First-principles data

Compound & Symmetry & Case & Functional & Remark & Result & experiment \\
\hline
SnSi$_3$ & R3m & - & r2SCAN meta-GGA & without LO-TO splitting & highest zone-center phonon frequency 488 cm-1 & - \\
FeAu$_3$ & I4/mmm & - & HISS & - & net magnetic moment 0.91 μB/atom & FeAu3 (alloy, Fm-3m): saturation moment per atom = 0.725 μB \\
Sr2MgSb2 & Cmc21 & - & GGA-PBEsol & - & mean electron effective mass 0.28 m_e & - \\
FrCs$_3$Cl$_4$ & Cmmm & - & r2SCAN meta-GGA & - & formation energy -2.23 eV/atom & - \\
BaPd2Si & R-3m & - & optB88-vdW & - & formation energy -0.61 eV/atom & - \\
CuZr$_2$ & C2/m & under an applied pressure of 5 GPa & HSE06 hybrid DFT & - & density of states within about 0.2 eV of the Fermi level 0.684 states/eV per atom & - \\
Al$_3$PAs$_2$ & P3m1 & - & PET-OMat-S+D3(BJ) (machine-learned potential) & - & shear modulus (Hill average) 41.19 GPa; Young's modulus (Hill average) 105.0 GPa; elastic constant C11 140.6 GPa; elastic constant C12 50.79 GPa; elastic constant C13 40.99 GPa; elastic constant C33 152.0 GPa & - \\
fluorite-type NiSi$_2$ & - & +2.25% biaxial strain parallel to (110) & HSE06 hybrid DFT & - & density of states within about 0.2 eV of the Fermi level 0.247 states/eV per atom; mean Fermi velocity 7.493 10⁵ m/s; energy relative to the unstrained cell 10.99 meV/atom; mean in-plane stress, positive in tension 6.018 GPa & - \\
MgPtIn & F-43m & - & optPBE-vdW & - & bulk modulus 81 GPa & - \\
HgCd$_3$STe$_3$ & P3m1 & - & r2SCAN meta-GGA & doubtful: the gap is so narrow that the bands may be inverted & hole mass (harmonic mean over directions) 0.117 m_e & - \\
AlGeSb & P-3m1 & - & PET-OMAD-S (machine-learned potential) & - & formation energy 0.05 eV/atom & - \\
Ca2LaCu & P4mm & - & r2SCAN meta-GGA & - & density of states within about 0.2 eV of the Fermi level 1.192 states/eV per atom; mean Fermi velocity 2.356 10⁵ m/s; Drude plasma energy (mean over directions) 2.849 eV; Drude plasma energy (in the basal plane) 2.692 eV; Drude plasma energy (along c) 3.138 eV; resistivity times mean free path, ρλ (mean over directions) 18.17 10⁻¹⁶ Ω m² & - \\
La$_2$Rh$_3$Ge & R-3m & - & WC & - & density of states within about 0.2 eV of the Fermi level 0.518 states/eV per atom & - \\
Cs2MoF5 & P4/mmm & +0.75% biaxial strain in the (001) plane & DFT-LDA & not the ground state & largest spin moment on one atom 2.521 μB & - \\
AsSAt & P21/m & - & GGA-PBEsol & doubtful & static dielectric constant 98.5 & - \\
CoPt$_2$Pd & P4/mmm & - & HSE06 hybrid DFT & - & transverse speed of sound in a polycrystal 2.181 km/s; elastic Debye temperature 298.4 K & - \\